In the lab, CdO3Sn (Pnma) shows a band gap of 3.0 eV (powder). Within hybrid DFT (HSE06), CdO3Sn (space group R3c, No. 161) is found to have a calculated band-gap energy of 2.5 eV.

Within DFT (r2SCAN), N6ScY5(0 1 0) (space group C2/m, No. 12) (t_film = 5.1 Å) is found to have a calculated band-gap energy of 0.0 eV.

A (10-10)-cut slab of Cu6La2Sr (film thickness ca. 13 Å, Miller–Bravais indices {11-20} in the underlying hexagonal lattice) was studied in DFT (r2SCAN), where its calculated band-gap energy equals 0.0 eV.

Within DFT (r2SCAN), AgCuGeMgO4 (space group I-4, No. 82) is found to have a calculated band-gap energy of 0.0 eV.